Calculations on the (100) face of SnCuAg$_2$ [P2$_1$/m, #11] (4.9 Å thick) with DFT-PBEsol yield a WF of 4.54 eV.
With HSE06@PBE, we obtain for a (100) film of HfO2 (about 10 Å thick) a conduction band minimum below the vacuum level of 2.34 eV.
With DFT-PBEsol, we obtain for In at the Zn position (In$_\text{Zn}$) in B3 zinc(II) oxide (1 of 16 replaced) (remark: doubtful) a substitution energy of 0.57 eV.
Calculations on SnVO$_4$ [Cmmm, #65] with vdW-DF-C09 yield an average DOS within approximately ±0.2 eV of the Fermi level of 0.315 states/eV per atom, a near-E$_F$ spin polarization of 99.97 % and a maximum local spin moment of 0.989 Bohr magnetons.
With DFT-PBE, we obtain for N at the O position (N$_\text{O}$) (3-fold site) in PbCs$_2$O$_3$ [Cmcm, #63] (N doping level: 16.7%) a total magnetic moment per cell of 1 Bohr magnetons and a maximum local spin moment of 0.308 Bohr magnetons.
Calculations on the (10-10) face of SiSn [P6$_3$mc, #186] (d$_{slab}$ = 3.7 Å, hydrogen termination) with DFT-PBEsol yield an ionization potential (IP) of 4.86 eV.
Calculations on neutral interstitial H (H$_\text{i}$) in GaAl$_3$O$_6$ [R3, #146] (40-atom simulation cell) with WC yield a theoretical max. energy gap near E$_F$ of 3.974 eV and a theoretical electronic gap between occupied and empty levels of 0.000 eV. In the lab, GaAl3O6 (alloy, R-3c) shows a band gap of 7.88 eV (film, XPS energy-loss onset).
Calculations on the (010) surface of LaTaO4 [C2/c] (5.7 Å film) with DFT-PBEsol yield a conduction band minimum below the vacuum level of 2.80 eV.